Simulation summary

crystal  space group  theory  computed energy band gap [eV]  expt.
D8₈ Mn5Si3  -  DFT (r2SCAN)  0.0  band gap 0 eV (metallic, no gap)
Al(IO3)F2  P63, No. 173  DFT (r2SCAN)  3.3  -
SrSi2  P63mc  hybrid DFT (HSE06)  0.7  SrSi2 (P4132): band gap 0.04 eV (infrared optical conductivity)
Mg3Be4ON4  R-3m, No. 166  DFT (r2SCAN)  4.8  -
MgFeC2 (magnesium iron carbide)  P63/mmc, No. 194  DFT (r2SCAN)  0.0  -
LiLu(NO3)4  P1, No. 1  GW (G₀W₀@r2SCAN)  8.8  -
Tl4Ag2Hg5Te8 (thallium silver mercury telluride)  P-1, No. 2  DFT (PBEsol)  0.3  -
NaLi3Sr2S4 (sodium lithium strontium sulfide)  P3m1, No. 156  hybrid DFT (HSE06)  3.9  -
intermetallic VWCr2  Fm-3m, No. 225  DFT (r2SCAN)  0.0  -
Ni2Pd7Sb (nickel palladium antimonide)  P4/nmm, No. 129  DFT (r2SCAN)  0.0  -
Ti2Fe3Co4Si3 (titanium iron cobalt silicide)  P-3m1, No. 164  DFT (r2SCAN)  0.0  -
MoH2F8  C2, No. 5  hybrid DFT (HSE06)  5.3  -